Q: What does optB88-vdW give for Au2SnSb (space group R-3m)?
A: The computed E$_{gap}$ is 0.00 eV.

Q: What does r2SCAN give for tetragonal ordered MgTe$_{0.5}$Se$_{0.5}$ (space group P4/mmm, #123) (1/1 superlattice)?
A: The directionally averaged hole effective mass (harmonic mean) is 0.379 m_e.

Q: What does HSE06 give for orthorhombic ScAl$_{2}$N$_{3}$ (space group Imm2, #44)?
A: The computed minimum direct band gap is 3.762 eV.

Q: What does r2SCAN give for rhombohedral LiCaSeCl (space group R3m, #160)?
A: The electron band mass is 0.43 m_e.

Task: estimate the HSE06 result for monoclinic Co1 Cu2 Mg2 Zn1 (space group C2/m).
Answer: volume per atom 14.4 A^3/atom

Task: estimate the PBEsol result for tetragonal B$_{5}$N$_{4}$P (space group I$\bar{4}$, #82).
Answer: long-wavelength refractive index n$_{∞}$ averaged over polarisation directions 2.417 and Δn (n$_{e}$ − n$_{o}$) -0.012

Q: What does vdW-DF3-opt2 give for cubic RbVN$_{2}$ (space group Fd$\bar{3}$m, #227)?
A: The electron band mass is 0.22 m_e.

Task: estimate the MN15-L result for trigonal SrZn$_{2}$F$_{6}$ (space group P$\bar{3}$1m, #162) (uniaxial strain ε = -1% along [1$\bar{1}$00]).
Answer: computed E$_{gap}$ 4.62 eV

Q: What does r2SCAN give for cubic MnFe$_{7}$ (space group Fm$\bar{3}$m, #225) (using the MnNi$_{7}$ cell parameters) (remark: without LO-TO splitting)?
A: The highest-frequency Γ mode without LO–TO splitting is 413 cm^-1.

Q: What does HSEsol give for trigonal CaYCo$_{2}$Ge$_{2}$ (space group P$\bar{3}$m1, #164)?
A: The lowest zone-centre optic mode frequency (negative when imaginary) is 104.8 cm^-1.

Q: What does optPBE-vdW give for monoclinic Zr$_{2}$TiS$_{3}$H$_{3}$Br$_{3}$ (space group Cm, #8)?
A: The formation energy per atom is -1.28 eV per atom.

Task: estimate the r2SCAN result for trigonal SrCd$_{2}$F$_{6}$ (space group P$\bar{3}$1m, #162).
Answer: ρ$_{calc}$ 4.740 g/cm3, mean nearest-neighbour distance 2.256 Å, lattice parameter a 5.825 Å, unit-cell edge length c 5.083 Å and mean distance between the cadmium site and the 6 closest atoms 2.234 Å

Q: What does PBEsol+SOC give for VCo3Al2 (space group P4/mmm)?
A: The mean density of states in a window of roughly ±0.2 eV centred on E$_{F}$ is 0.753 states/eV per atom, the maximum local spin moment is 0.683 μ_B and the maximum absolute m$_{orb}$ over all atomic sites is 0.020 μ_B.

Task: estimate the LDA result for hexagonal AsSCl (space group P6$_{3}$mc, #186) (remark: without LO-TO splitting).
Answer: highest-frequency Γ mode without LO–TO splitting 355 cm^-1

Q: What does PBEsol give for orthorhombic Ta$_{2}$Mn$_{2}$IrRh$_{3}$ (space group Fmmm, #69)?
A: The enthalpy of mixing ΔH$_{mix}$ from the P4/mmm end members TaMnIr$_{2}$ and TaMnRh$_{2}$ is -3.452 meV/atom, the Hill-averaged Poisson ratio is 0.278, the polycrystalline longitudinal elastic wave velocity v$_{l}$ is 5.442 km s⁻¹, the shear sound speed (polycrystalline) is 3.020 km s⁻¹ and the Debye temperature from elastic wave velocities is 416.0 K.

Task: estimate the PBEsol result for tetragonal BaSrSbF (space group P4/nmm, #129).
Answer: incompressibility 30 GPa

Q: What does PBEsol give for monoclinic ordered K$_{1.5}$Rb$_{0.5}$AuP (space group Pm, #6)?
A: The Debye temperature from elastic wave velocities is 160.9 K.

Task: estimate the r2SCAN result for hexagonal TiCu$_{2}$ (space group P6/mmm, #191).
Answer: lowest zone-centre optic mode frequency (negative when imaginary) 80.46 cm^-1, basal-plane resistivity due to electron-phonon scattering at 300 K 27.84 micro-ohm cm, phonon-limited resistivity along the c axis at 300 K 16.34 micro-ohm cm, electron-phonon coupling parameter 0.529 and electron mean free path at 300 K 4.379 nm

Task: estimate the HSE03 result for rhombohedral HfNb$_{3}$S$_{6}$ (space group R$\bar{3}$, #148).
Answer: volume per atom 21.2 A^3/atom

Q: What does rev-vdW-DF2 give for orthorhombic MoRh$_{2}$ (space group Immm, #71)?
A: The volume per atom is 14.4 A^3/atom.

Task: estimate the r2SCAN result for NaCl-type gallium nitride.
Answer: lattice parameter a 4.224 Å, ρ$_{calc}$ 7.378 g/cm3, mean nearest-neighbour distance 2.112 Å and average bond length from Ga to its 6 closest atoms 2.112 Å
Experiment gives GaN (P63mc) a density of 6.095 g/cm³.

Task: estimate the r2SCAN result for tetragonal ruthenium disulfide (space group P4$_{2}$/mnm, #136) (remark: without LO-TO splitting).
Answer: highest-frequency Γ mode without LO–TO splitting 475 cm^-1

Q: What does rigid-ion Morse (force field) give for antifluorite lithium oxide ((110)-plane biaxial strain: +0.8%)?
A: The volume per atom is 8.3 A^3/atom.
When unstrained Li2O (Fm-3m) is measured, the volume is 8.18 Å³/atom (diffraction).

Task: estimate the PET-OMat-S (machine-learned potential) result for KIrS2 (space group R3m).
Answer: formation energy per atom -0.71 eV per atom

Q: What does rSCAN give for VF3 (space group Pm-3m) (remark: doubtful: the run may have ended in a false, metastable or unconverged electronic or spin state)?
A: The mean density of states in a window of roughly ±0.4 eV centred on E$_{F}$ is 0.608 states/eV per atom.

Q: What does PBEsol give for hexagonal Hf$_{2}$SiO (space group P6$_{3}$/mmc, #194) (+1.5% equibiaxial strain in (0001), other strain components zero)?
A: The lowest zone-centre optic mode frequency (negative when imaginary) is 57.54 cm^-1.

Task: estimate the SevenNet-l3i5 (machine-learned potential) result for cubic CaYPt$_{2}$ (space group Fm$\bar{3}$m, #225).
Answer: volume per atom 21.3 A^3/atom

Q: What does MS-B86bl give for tetragonal Sr$_{2}$PdCuN (space group P4/mmm, #123)?
A: The computed E$_{gap}$ is 0.00 eV.

Task: estimate the r2SCAN result for orthorhombic silver(III) oxide (space group Fdd2, #43) (uniaxial strain ε = +3% along [001]).
Answer: computed minimum direct band gap 0.937 eV

Q: What does HSE06 give for rhombohedral HInS$_{2}$ (space group R3m, #160)?
A: The computed E$_{gap}$ is 3.08 eV.

Q: What does PBEsol give for Hf2AlC MAX phase (space group P63/mmc)?
A: The computed E$_{gap}$ is 0.00 eV.

Task: estimate the SevenNet-l3i5 (machine-learned potential) result for TaNi (space group P4/mmm) (on the lattice of TaPt) (remark: without LO-TO splitting).
Answer: highest-frequency Γ mode without LO–TO splitting 102 cm^-1